At the HSE06@PBE level, ReSSe in P-1, #2 shows a computed electronic band gap of 1.7 eV. When ReSSe (alloy, P-1) is measured, the optical gap is 1.39 eV (exciton peak in optical absorption).
At the DFT (r2SCAN) level, a sheet of GeSb2STe3 (+0.8% uniaxial strain along a shortest lattice vector) (remark: doubtful) shows an electron affinity (EA) of 4.1 eV.